Calculated properties

| Crystal | Symmetry | Case | Method | Remark | Result | observed |
|---|---|---|---|---|---|---|
| stannite SnHgCu2Te4 | - | - | DFT-LDA | - | cell volume per atom 28.4 Å3/atom | - |
| Tl2VF6 | Fm-3m | +0.8% uniaxial strain along [111] | PBEsol+SOC | doubtful: the average over energy may be far from the value at the Fermi level itself, and can even change the other way | average DOS within approximately ±0.2 eV of the Fermi level 0.866 states/eV per atom | - |
| copper scandium aluminum telluride (CuSc4AlTe8) | P-42m, No. 111 | - | PET-OMat-S (machine-learned potential) | - | lowest optical-branch frequency at the BZ center (negative for an imaginary mode) 12.08 cm⁻¹ | - |
| sulvanite NbCu3Te4 | - | - | PET-MAD-S 1.6 (machine-learned potential) | - | cell volume per atom 26.5 Å3/atom | - |
| V2MoTe6 | C2/m | -2.25% uniaxial strain along [010] | r2SCAN+D3(BJ) | - | cell volume per atom 24.8 Å3/atom | - |
| intermetallic TaNb5 | Cmmm, No. 65 | - | DFT-LDA | - | average DOS within approximately ±0.2 eV of the Fermi level 1.424 states/eV per atom | - |
| cesium gold magnesium telluride (CsAuMgTe2) | Cmme, No. 67 | -1.5% biaxial strain in the (010) plane | SevenNet-0 (machine-learned potential) | without LO-TO splitting | highest-frequency Γ mode without LO–TO splitting 244 cm⁻¹ | - |
| As5P3 | P3m1, No. 156 | - | HSE06+D3(BJ) | - | cell volume per atom 20.7 Å3/atom | - |
| ordered In0.5Al0.5P0.75As0.25 | P-4m2, No. 115 | +3% uniaxial strain along [110], other dimensions held | GFN1-xTB (tight binding) | - | E(ε) − E(0) 6.130 meV/atom; uniaxial tensile stress (negative in compression) 2.699 GPa | - |
| α-Ti | P63/mmc, No. 194 | - | HISS | - | cell volume per atom 17.1 Å3/atom | volume = 17.66 Å³/atom (diffraction) |
| SrBaRbO6Br | R3m, No. 160 | on the lattice of RbBaSrO6I | evGW0@r2SCAN | - | calculated VBM–CBM gap 3.59 eV | - |
| Cu2YGeP | I4mm, No. 107 | - | GGA-PBEsol | without LO-TO splitting | highest-frequency Γ mode without LO–TO splitting 334 cm⁻¹ | - |
| BP | P-6m2, No. 187 | -2% uniaxial strain along [1-100] | r2SCAN+rVV10 | - | length of lattice vector a 3.159 Å; cell length c 7.382 Å; theoretical density 2.148 g cm⁻³; mean nearest-neighbor separation 1.824 Å; shortest P–neighbor distance in the first coordination shell 1.824 Å; longest center-to-vertex distance in the P coordination polyhedron 1.841 Å | unstrained BP (cubic, F-43m): density = 2.97 g/cm³ |
| Sc4GeO8 | C2/m | - | HSE | - | calculated VBM–CBM gap 5.18 eV | - |
| intermetallic Rh2PdZn3 | P4/mmm, No. 123 | - | r²SCAN | - | out-of-plane (c-axis) ρλ product 14.16 10⁻¹⁶ Ω m² | - |
| CuAg2GeTe4 | I-42m, No. 121 | - | PET-OMat-S (machine-learned potential) | - | cell volume per atom 30.1 Å3/atom | - |
| Ca6Se4S | C2, No. 5 | - | HSE | - | calculated VBM–CBM gap 0.89 eV | - |
| ordered FeAl0.75Ga0.25Ge | I4mm, No. 107 | - | HSE | - | average DOS within approximately ±0.4 eV of the Fermi level 0.319 states/eV per atom; G_VRH 94.98 GPa; VRH Young's modulus 235.3 GPa; maximum zone-centre phonon frequency ω_max of the modelled cell 376.7 cm⁻¹; energy of mixing ΔE_mix (reference states: FeAlGe and FeGaGe, both in space group P4/nmm) -0.745 meV/atom; Hill-averaged Poisson ratio 0.238 | - |
| ordered Sr0.5Ca0.5AgNiSi2 | C222, No. 21 | - | MACE-MPA-0 (machine-learned potential) | - | lowest optical-branch frequency at the BZ center (negative for an imaginary mode) 65.79 cm⁻¹ | - |
| chromium selenide (Cr2Se3) | R-3c, No. 167 | - | rSCAN | - | highest spin magnetic moment among all atomic sites 3.176 μ_B | Cr2Se3 (R-3): ordered moment = 2.6 μB (for Cr, 6.5 K, quoted from the magnetic structure study of Adachi et al.) |
| NbK2SbO6 | Fm-3m, No. 225 | on the lattice of K2NbBiO6 | vdW-DF2 | - | calculated direct band gap 1.428 eV | - |
| ordered Hg0.25Zn0.5Cd0.25S0.25Se0.75 | Cm, No. 8 | -1.5% biaxial strain in the (001) plane | GGA-PBEsol | - | E(ε) − E(0) 2.630 meV/atom; average of the two in-plane principal stresses (tension taken as positive) -1.165 GPa | - |
| GaIn4NSb4 | R3m, No. 160 | - | revTPSS | - | average DOS within approximately ±0.2 eV of the Fermi level 0.187 states/eV per atom | - |
| Zn2SSe | P3m1 | +0.5% biaxial strain in the (0001) plane | PET-OMAD-S (machine-learned potential) | - | E(ε) − E(0) 0.456 meV/atom; average of the two in-plane principal stresses (tension taken as positive) 0.703 GPa | - |